Computed values

Task: estimate the r²SCAN result for Ba2SnTl3 (P3m1).
Answer: shear modulus 13 GPa and Young's modulus of elasticity 34 GPa

Task: estimate the Meep, on r²SCAN result for Pr2BiO2 (I4/mmm).
Answer: wire-grid polarizer extinction ratio at 365 nm 11.8 dB and TM transmittance of the wire-grid polarizer at 365 nm 78 %

Task: estimate the r²SCAN result for Mg6Pd (Cmcm).
Answer: net spin moment 0.00 Bohr magnetons per atom

Task: estimate the r²SCAN result for Cu2GeS2Se2Zn (C2).
Answer: B0 75 GPa

Task: estimate the r²SCAN result for Ho3P2S (Immm).
Answer: volume per atom 21.7 Å3/atom

Task: estimate the r²SCAN+rVV10 result for Ag4Zn2Zr3 (Cccm).
Answer: fully quasi-harmonic mean linear thermal expansivity at room temperature computed with r2SCAN 13.8 10⁻⁶/K and percentage of the positive CTE contribution offset by negative-Grüneisen modes at room temperature (r2SCAN) 0.00 %

Task: estimate the r²SCAN result for the (110) face of PtSe (P4_2/mmc).
Answer: surface energy per unit area 0.85 J/m^2

Task: estimate the r²SCAN result for GaIrLi2 (F-43m).
Answer: volume per atom 13.1 Å3/atom
Experimentally, GaIrLi2 (Fm-3m) has a volume of 13.77 Å³/atom (diffraction).